Simulation summary

According to r²SCAN+U, BaMoO2F (#123) has a bulk modulus of 135 GPa.

At the r2SCAN level, hafnium mononitride (#194) shows a bulk modulus of 274 GPa. Experimentally, HfN (Fm-3m) has a bulk modulus of 260 GPa.

At the r2SCAN level, LiLaPt2O6 (#31) shows a computed least direct gap of 0.86 eV.

At the HSE06 level, Li2SrSiTe4 (#62) shows a computed band gap of 2.5 eV.